Calculated properties

Experiment gives CdF2 (Fm-3m) a thermal conductivity of 4.4 W/(m K) (300 K, steady-state longitudinal heat flow). Calculations on fluorite cadmium fluoride with r2SCAN (remark: doubtful: two programs disagree under PBEsol) yield an average κL at 300 K of 4.537 W/m·K and an average κL at 300 K (isotopically pure) of 4.550 W/m·K.